Zn4SiGe3O12 [R3]
functional: rigid-ion Morse (force field)
mean atomic volume: 9 Å3/atom

TiPtCuAl [F-43m], (110) surface, 10.8 Å film
functional: mTASK
mean density of states in a window of roughly ±0.2 eV centred on EF: 0.371 states/eV per atom

Ti2Mo3 [R-3m]
functional: DFT-HSE06
mean density of states in a window of roughly ±0.2 eV centred on EF: 0.798 states/eV per atom

Ca3UO6 [R-3], neutral U vacancy (site 1 of 2), 40-atom cell
functional: DFT-r2SCAN
net μ_spin per cell: 6 μ_B
maximum atom-resolved spin moment: 0.836 μ_B

(110)-oriented Co2GaAl surface [Fm-3m], 4.0 Å thick film
functional: DFT-PBEsol
surface energy: 2.2 J m-2

BiF3 (bismuth trifluoride) [Cmcm]
functional: DFT-PBEsol
mean atomic volume: 14 Å3/atom
observed: BiF3 (Fm-3m): volume = 12.09 Å³/atom (295 K, diffraction)

LiO2 (lithium superoxide) [Pa-3], (001) face, 9.6 Å thick film
functional: DFT-r2SCAN
electron affinity: 4.7 eV

YbPt3 [Pm-3m], (111) surface, 9.3 Å film
functional: DFT-r2SCAN
surface energy: 1.5 J m-2

Ge4Si3 [Cm], C substituting for Ge (site 6 of 8), 1 in 24
functional: DFT-PBEsol
substitution energy: 1.7 eV

Co2B (dicobalt boride) [I4/mcm], point defect P_B, 1/8 substitution
functional: DFT-PBEsol
substitution energy: -0.1 eV

(100)-oriented InAl4P5 surface [I-4], 4.4 Å thick film
functional: DFT-PBEsol
calculated min. direct gap: 0.783 eV

HMnCl3 [P-1]
functional: r2SCAN+rVV10
remark: not the ground state
maximum atom-resolved spin moment: 4.534 μ_B

Ge2Si3C5 [Imm2], nanosheet, 2L
functional: rVV10
remark: doubtful
E_vac − EF: 4.3 eV

(010)-oriented Ag2HgGeS3Te surface [Cm], 8.0 Å thick film
functional: HISS
calculated electronic band gap: 2.6 eV

Y2Pt4NiGa3 [C222], Au substituting for Pt (site 2 of 3), 1 in 12
functional: DFT-r2SCAN
cell length a: 5.711 Å
unit-cell parameter b: 5.696 Å
c lattice constant: 10.99 Å
⟨d⟩ from the doped site to its 8 NNs: 2.708 Å
atomic volume change ΔΩ/Ω0: 0.519 %

RuB2 (ruthenium diboride) [Pmmn], point defect Si_Ru, 1/8 substitution
functional: DFT-HSE06
substitution energy: 3.4 eV

Sc3RuGa2Al3 [P31m], neutral point defect H_i, calculated in a cell of 27 atoms
functional: DFT-r2SCAN
maximum host-atom displacement Δr_max: 0.075 Å

BeCd3Te2Se2 [Cmm2]
functional: PET-MAD-S 1.6 (machine-learned potential)
mean atomic volume: 28 Å3/atom

Y3MoC3 [Cmcm], neutral point defect v_C (site 2 of 2), calculated in a cell of 28 atoms
functional: DFT-r2SCAN
mean density of states in a window of roughly ±0.4 eV centred on EF: 0.527 states/eV per atom

RuCo2Rh6 [Immm]
functional: DFT-PBEsol
mean density of states in a window of roughly ±0.4 eV centred on EF: 1.422 states/eV per atom
spin polarisation near the Fermi level: 0.38 %
maximum atom-resolved spin moment: 0.802 μ_B
mixing enthalpy with respect to I4/mmm RuRh8 and I4/mmm RuCo8: 44.14 meV/atom

In2TeSe [P-3m1], nanosheet, 1L
functional: r2SCAN+rVV10
remark: doubtful
electron affinity: 4.1 eV

Ge3SSeTe [P1]
functional: LC-ωPBE
calculated largest Eg near the Fermi energy: 3.982 eV
calculated energy of the lowest unoccupied state relative to the highest occupied state: 3.982 eV

CdSn4Te5 [I4/mmm], neutral point defect v_Te (next to 1 Cd and 5 Sn), calculated in a cell of 50 atoms
functional: r2SCAN+SOC
mean density of states in a window of roughly ±0.4 eV centred on EF: 0.181 states/eV per atom

h-tungsten(VI) oxide [P6/mmm], point defect Ti_W, doped with 16.7% titanium
functional: DFT-PBEsol
remark: doubtful: the moment doesn't fit the electron count, so bands are partly filled on this k-mesh
net μ_spin per cell: 1.752 μ_B
maximum atom-resolved spin moment: 0.185 μ_B